Task: estimate the B3PW91 result for SnSSe (P63mc) (+1.6% biaxial strain in the (0001) plane, other dimensions held).
Answer: calculated VBM–CBM gap 1.61 eV
As measured, SnSSe (alloy, P-3m1) has a band gap of 1.59 eV (nanostructure, diffuse reflectance).

Task: estimate the HSE06@PBE result for 1T-hafnium disulfide (under biaxial strain of -3.6% in the (0001) plane).
Answer: calculated VBM–CBM gap 1.25 eV
Experimentally, unstrained HfS2 (CdI2-type layered hexagonal, P-3m1) has a band gap of 2.01 eV (single crystal, 300 K, optical absorption).

Q: What does DFT (LDA) give for beta-SnS (Cmcm) (-0.5% biaxial strain in the (100) plane)?
A: The calculated VBM–CBM gap is 0.00 eV.
In the lab, unstrained SnS (orthorhombic (GeS-type, Pnma)) shows a band gap of 1.16 eV (single crystal, 20 K, x-polarised optical absorption).

Task: estimate the r²SCANh result for Sc2PbSe4 (Pnma) (on the lattice of Sc2PbS4).
Answer: calculated VBM–CBM gap 1.98 eV

Q: What does GFN1-xTB (tight binding) give for TaW3S4Se4 (P3m1) (ε_[1-100] = -0.5%, uniaxial)?
A: The calculated VBM–CBM gap is 0.00 eV.

Q: What does revTPSS give for CrMoO6 (Amm2) (lattice fixed to that of WMoO6) (remark: doubtful)?
A: The calculated VBM–CBM gap is 0.00 eV.

Q: What does HSE06@PBE give for GaAl3B2P6 (Cm) (under biaxial strain of -3% in the (100) plane)?
A: The calculated VBM–CBM gap is 1.33 eV.

Q: What does DFT (PBE) give for CdZnTe2 (R3m)?
A: The calculated VBM–CBM gap is 0.63 eV.

Q: What does r²SCAN+D4 give for Mg3SSe2 (P-3m1)?
A: The calculated VBM–CBM gap is 2.55 eV.

Task: estimate the GW (G₀W₀@PBEsol) result for YGaAs2 (P3m1) (pressure: 4 GPa).
Answer: calculated VBM–CBM gap 0.91 eV

Task: estimate the PBE0+D3(BJ)-ATM result for ZrPtSi (Pnma) (+3% biaxial strain in the (001) plane, other dimensions held).
Answer: calculated VBM–CBM gap 0.00 eV

Task: estimate the hybrid DFT (HSE06) result for an isolated sheet of titanium diselenide (lattice fixed to that of HfSe2).
Answer: calculated VBM–CBM gap 0.75 eV

Task: estimate the PBEsol0 result for an isolated sheet of Sb6SSe4Te4.
Answer: calculated VBM–CBM gap 1.51 eV

Task: estimate the vdW-DF-cx result for TiNb4C2N3 (R-3m) (pressure: 5 GPa).
Answer: calculated VBM–CBM gap 0.00 eV

Task: estimate the rev-vdW-DF2 result for gallium selenide (P63/mmc) (under biaxial strain of +3% in the (11-20) plane).
Answer: calculated VBM–CBM gap 0.00 eV
In experiments on unstrained GaSe (layered bulk, P-6m2), the band gap is 2.1 eV (photoluminescence).

Task: estimate the hybrid DFT (HSE06) result for ordered Zr0.8Hf0.2O2 (Immm) (pressure: 12 GPa).
Answer: calculated VBM–CBM gap 5.15 eV